Compound  Symmetry  System  Theory  Result  measured
Rb2FeF4  I4/mmm  -  PBEsol  calculated band gap 0.32 eV  -
CoFe2TcO6  R3  -  r²SCAN+U  lead of parallel spins over the best other order -205 meV per magnetic atom  -
BaBeSi2Te6  I4/mcm  -  r²SCAN+rVV10  energy of formation -0.55 eV per atom  -
Zr4Ta3C5H4  P-3m1  -  PBE  net moment 0.00 μB per atom  -
CuCd(OH)4  Pm  -  r²SCAN+D4  energy of formation -0.99 eV per atom  -
LuMg3N3  R-3  -  r2SCAN  density 5.34 g/cm³; cohesive energy 4.47 eV/atom  -
LaPtGa  P-62m  -  r2SCAN  volume 21.7 Å³ per atom  -
FePSe3  R-3  -  r²SCAN+rVV10  calculated least direct gap 0.71 eV  band gap 1.3 eV
NiSc2TiO6  R3  -  PBE  density 4.37 g/cm³; energy above competing phases 86 meV/atom; cohesive energy 6.48 eV/atom  -
BaAsCl  Pnma  -  PBE  volume 29.9 Å³ per atom  -
Ni3Ru2Re2O12  C2/m  -  PBE  volume 10.5 Å³ per atom  -
ZrPd2Be  Fm-3m  -  r2SCAN  density 8.41 g/cm³; states at Fermi level 0.56 per eV per atom  -
RaBaHf2O6  P63/mmc  -  r2SCAN  energy of formation -3.48 eV per atom  -
LaMn3V4O12  Im-3  double counting: following, kelvin: 600  PBEsol+DMFT at 600 K  magnetic ions' share of the states at the poorer edge of the gap by DMFT, taken as 0 if there is no gap or a wide band sets it 83 %; mean lasting moment of the Mn atoms by DMFT 4.0 μB  -
beryllium arsenide  I-42d  -  BEEF-vdW  energy of formation -0.05 eV per atom  -
LaYPdTe2S  Cmcm  -  r2SCAN  volume 25.9 Å³ per atom  -